First-principles data

When tetragonal Cs2NbBr4I2 (No. 139) is calculated with PBEsol, the volume is 36 Å³/atom.
When tetragonal CaPdIn6 (No. 123) is calculated with PBEsol, the volume is 25 Å³/atom.
We ran HSE12s on rhombohedral Sc4PtAg2Ga (No. 166) and found that its volume is 19 Å³/atom.
When antifluorite Rb2O is calculated with HSE06, the volume is 26 Å³/atom. Experimentally, it has a volume of 25.52 Å³/atom (diffraction).
We ran MACE-MPA-0 (machine-learned potential) on TaCo2 (Fd-3m) and found that its volume is 13 Å³/atom. Experiment gives TaCo2 (Fd-3m) a volume of 12.59 Å³/atom (diffraction).
We ran r²SCAN+SOC on tetragonal AuCu8 (No. 139) and found that its volume is 12 Å³/atom.
When orthorhombic PdCrO4 (No. 65) (magnetic moments in a 120° spiral) is calculated with PBEsol, the volume is 10 Å³/atom.
When C10H4F2O2Te (Pnma) is calculated with r²SCAN+D3(BJ), the volume is 12 Å³/atom.
We ran vdW-DF-C09 on orthorhombic Ga2S2ClI (No. 25) and found that its volume is 24 Å³/atom.
When ZrTaCoNi3 (Cm) (Cm order with 33% unlike pairs) is calculated with PBEsol, the volume is 13 Å³/atom.
We ran r2SCAN on orthorhombic Zr2CoNi (No. 38) and found that its volume is 16 Å³/atom.
When tetragonal YScSb (No. 129) is calculated with PBEsol, the volume is 25 Å³/atom.
We ran HSE06 on tetragonal MnFe3Te4 (No. 111) (remark: doubtful) and found that its volume is 30 Å³/atom.
We ran r²SCAN+rVV10 on Zr2HfCu3 (P4/mmm) and found that its volume is 17 Å³/atom.
We ran r2SCAN on orthorhombic Gd2NiZn3 (No. 25) and found that its volume is 20 Å³/atom.
We ran rigid-ion Morse (force field) on monoclinic SrAl2O4 (No. 4) ((010) in-plane biaxial strain of -1%) and found that its volume is 13 Å³/atom. Experimentally, unstrained SrAl2O4 (P21) has a volume of 13.71 Å³/atom (diffraction).